Task: estimate the GGA-PBEsol result for MgSnBi2 in R3m.
Answer: formation enthalpy 0.00 eV atom⁻¹

Q: What does PET-OMAD-S (machine-learned potential) give for Al₃B₅As₈ in No. 156 (remark: doubtful: it includes the strain energy of another functional's geometry)?
A: The formation enthalpy is 0.22 eV atom⁻¹.

Task: estimate the SevenNet-l3i5 (machine-learned potential) result for In5AlAs4P2 in Pmm2.
Answer: formation enthalpy -0.29 eV atom⁻¹

Q: What does GGA-PBE give for Ca₂ScNbO₆ in No. 87?
A: The formation enthalpy is -3.12 eV atom⁻¹.

Q: What does GGA-PBE give for ZrAlC₂ in No. 123?
A: The formation enthalpy is -0.02 eV atom⁻¹.

Q: What does GGA-PBEsol give for AuPb₂Sn₂ in No. 37?
A: The formation enthalpy is -0.07 eV atom⁻¹.

Task: estimate the revPBE result for ThCr2Si2-type BaRu2As2 in I4/mmm.
Answer: formation enthalpy -0.67 eV atom⁻¹

Task: estimate the rSCAN result for RuIrPtNi in No. 47 (remark: doubtful: it includes the strain energy of another functional's geometry).
Answer: formation enthalpy 0.12 eV atom⁻¹

Q: What does r²SCAN give for NiP₃ in No. 204 (remark: doubtful: it includes the strain energy of another functional's geometry)?
A: The formation enthalpy is -0.33 eV atom⁻¹.
When NiP3 (Im-3) is measured, the formation enthalpy is -157.8 kJ/mol (298 K, relative to white phosphorus).

Task: estimate the GGA-PBE result for Ge₅SnN₈ in No. 6.
Answer: formation enthalpy 0.10 eV atom⁻¹

Task: estimate the PET-OMat-S (machine-learned potential) result for WCoAs in P4/nmm.
Answer: formation enthalpy 0.11 eV atom⁻¹

Q: What does GGA-PBEsol give for TlGaBi₂ in No. 123?
A: The formation enthalpy is 0.06 eV atom⁻¹.

Q: What does revPBE give for theta-Al₂Cu (remark: doubtful: it includes the strain energy of another functional's geometry)?
A: The formation enthalpy is -0.14 eV atom⁻¹.
As measured, it has a formation enthalpy of -9.75 kcal/mol, or -0.141 eV/atom (298 K).

Task: estimate the GGA-PBE result for MnFe₂ in No. 164.
Answer: formation enthalpy 0.12 eV atom⁻¹

Q: What does GGA-PBE give for InCuO in Cmme?
A: The formation enthalpy is -0.47 eV atom⁻¹.

Q: What does GGA-PBE give for RbCuTiN₂ in No. 115 (remark: doubtful: it includes the strain energy of another functional's geometry)?
A: The formation enthalpy is -0.71 eV atom⁻¹.

Q: What does r²SCAN give for Ga4PAs3 in Pmm2 (remark: doubtful: it includes the strain energy of another functional's geometry)?
A: The formation enthalpy is -0.46 eV atom⁻¹.

Task: estimate the r²SCAN result for In₂AlAs₃ in No. 164 (remark: doubtful: it includes the strain energy of another functional's geometry).
Answer: formation enthalpy -0.18 eV atom⁻¹

Task: estimate the GGA-PBEsol result for In₂Au₂O₃S₃ in No. 5.
Answer: formation enthalpy -0.55 eV atom⁻¹

Q: What does rev-vdW-DF2 give for ScBN₂ in No. 156?
A: The formation enthalpy is -0.67 eV atom⁻¹.

Task: estimate the rVV10 result for W₃MoO₈ in No. 187.
Answer: formation enthalpy -2.02 eV atom⁻¹

Task: estimate the GGA-PBE result for WGe₂SiO₈ in No. 35 (remark: doubtful: it includes the strain energy of another functional's geometry).
Answer: formation enthalpy -1.80 eV atom⁻¹

Q: What does r²SCAN give for ReSSe in No. 187 (remark: doubtful: it includes the strain energy of another functional's geometry)?
A: The formation enthalpy is -0.22 eV atom⁻¹.

Task: estimate the SevenNet-l3i5 (machine-learned potential) result for PbCdSSe in P4/mmm.
Answer: formation enthalpy -0.46 eV atom⁻¹

Q: What does MS2 give for TaSbO₅ in No. 10?
A: The formation enthalpy is -2.18 eV atom⁻¹.

Task: estimate the PBE+D3(BJ) result for BiTe in No. 194.
Answer: formation enthalpy 0.18 eV atom⁻¹
Experiment gives BiTe (P-3m1) a formation enthalpy of -34 kJ/mol (298 K, EMF of concentration cells).

Task: estimate the GGA-PBE result for TaNbN2 in P-6.
Answer: formation enthalpy -1.17 eV atom⁻¹

Task: estimate the LDA result for SnGeSi₂O₈ in No. 38 (remark: doubtful: it includes the strain energy of another functional's geometry).
Answer: formation enthalpy -2.42 eV atom⁻¹

Q: What does r²SCAN give for In₂GaAs₃ in No. 156?
A: The formation enthalpy is -0.39 eV atom⁻¹.

Task: estimate the LDA result for NbMo₂CrN₄ in No. 164.
Answer: formation enthalpy -1.01 eV atom⁻¹

Q: What does GGA-PBEsol give for Pb₄SnSe₅ in No. 139?
A: The formation enthalpy is -0.52 eV atom⁻¹.

Task: estimate the SevenNet-0 (machine-learned potential) result for Fe₂Co₃Pt in No. 65.
Answer: formation enthalpy 0.01 eV atom⁻¹